First-principles data

## AlBN2 (Pm), +1.2% biaxial strain in the (100) plane
r²SCAN+rVV10 results
V/N: 9.6 Å^3/atom

## Nb6IrSn (Pm-3)
LDA results
V/N: 17.1 Å^3/atom

## ZrRh2Ga (#139)
HSE06 results
V/N: 15.4 Å^3/atom

## CsH2PO3S (Cm)
PBEsol results
V/N: 16.4 Å^3/atom

## Li5NbO5 (#12)
vdW-DF-cx results
V/N: 9.9 Å^3/atom

## CdZnSi2Sb4 (I-4)
r²SCAN+SOC results
V/N: 28.9 Å^3/atom

## HfNi2Si2 (#139)
PBEsol results
V/N: 13.2 Å^3/atom

## ordered KSn0.5Ge0.5Te2 (#42)
HSE06 results
V/N: 43.5 Å^3/atom

## Al2In2N2PAs (Cm)
optPBE-vdW results
V/N: 18.7 Å^3/atom

## PdNiCuSn (I-4m2)
SevenNet-0 (machine-learned potential) results
V/N: 14.6 Å^3/atom

## HfTiMoZn (#99)
optB88-vdW results
V/N: 17.2 Å^3/atom

## Ga4NAs3 (#38)
PET-OMAD-S (machine-learned potential) results
V/N: 19.6 Å^3/atom

## MnZn3Se4 (#215)
LDA results
V/N: 21.5 Å^3/atom

## ordered Sr0.5Ca0.5HfN2 (#99)
LDA results
V/N: 15.5 Å^3/atom

## SiGeC2 (Ama2)
GFN1-xTB (tight binding) results
V/N: 14.8 Å^3/atom

## Ba3SiO5 (P-43m)
r2SCAN results
V/N: 18.4 Å^3/atom
lab value: Ba3SiO5 (I4/mcm): volume 16.62 Å³/atom (diffraction)

## YPdMgGe2 (#119)
PBEsol results
V/N: 18.4 Å^3/atom

## Mg2SnPbPAs3 (#1)
PBEsol results
V/N: 27.5 Å^3/atom

## Sc4In2AsTe (#65)
PET-OMat-S (machine-learned potential) results
V/N: 24.4 Å^3/atom

## Lu2SiO5 (#15)
HSE06 results
V/N: 11.1 Å^3/atom
lab value: Lu2SiO5 (P21/c): volume 12.04 Å³/atom (diffraction)

## SrRu2BGe2 (#123)
SOGGA results
V/N: 16.0 Å^3/atom

## Pb2SnSe2Te (#71)
HSE06 results
V/N: 30.3 Å^3/atom

## CsK2Sb (Fm-3m), -1% biaxial strain in the (001) plane
BEEF-vdW results
V/N: 43.1 Å^3/atom

## RbTaOI2Br2 (#5)
r²SCAN+D3(BJ) results
V/N: 31.0 Å^3/atom

## HfZr2Ag (#123)
r²SCAN+D3(BJ) results
V/N: 21.0 Å^3/atom

## HfTaNb2N4 (#99)
PBEsol results
V/N: 10.7 Å^3/atom

## NiZnSi (#131)
TM results
V/N: 13.6 Å^3/atom

## PbCdSn2Sb4 (I-4), -0.8% biaxial strain in the (001) plane
r²SCAN+rVV10 results
V/N: 37.2 Å^3/atom

## Y2ZnIn (#38)
PBEsol results
V/N: 24.6 Å^3/atom

## beta-As2Te3, biaxially strained by -1.6% in the (0001) plane
LDA results
V/N: 26.2 Å^3/atom
lab value: unstrained As2Te3 (C2/m): volume 28.35 Å³/atom (300 K, diffraction)

## Sr2AlNbO6 (#87)
HSE06 results
remark: doubtful
V/N: 11.7 Å^3/atom

## ZnTiF6 (#225), biaxially strained by +3% in the (001) plane
MS-PBEl results
V/N: 15.9 Å^3/atom